First-principles data

formula & symmetry & expt. & method & remark & volume per atom [Å³/atom] \\
\hline
Ti$_4$AuZn & P4/mmm & - & PET-OMat-S (machine-learned potential) & - & 16.7 \\
NiPt7Al4 & Pm & - & PET-OMat-S (machine-learned potential) & - & 14.5 \\
AuInSn & F-43m & - & PBEsol & - & 24.1 \\
TlNO2 & P3121 & - & r2SCAN & - & 16.3 \\
Cu$_8$SiGe & P4/m & - & PET-OMAD-S (machine-learned potential) & - & 11.7 \\
Rh$_2$Pt & I4/mmm & - & r2SCAN & - & 14.2 \\
Hf$_3$PAs & Cmcm & - & HISS & - & 19.3 \\
ZnTe & C222 & ZnTe (F-43m): volume 28.22 Å³/atom (diffraction) & Stillinger-Weber (force field) & doubtful: it relaxed to a cell whose proportions differ from the given one's by over 8% & 26.8 \\
BaSr$_2$Fe$_2$SnO$_9$ & P$\bar{3}$m1 & - & PBEsol & - & 12.1 \\
Ga$_2$Al$_2$Te$_3$Se$_3$ & P1 & - & HSE06 & - & 28.4 \\
Mn$_4$IrPt$_3$Sn$_4$ & P$\bar{4}$3m & - & PET-OMat-S (machine-learned potential) & - & 19.8 \\
CdZn$_3$Se$_2$Te$_2$ & R3m & - & r2SCAN+D4 & - & 26.8 \\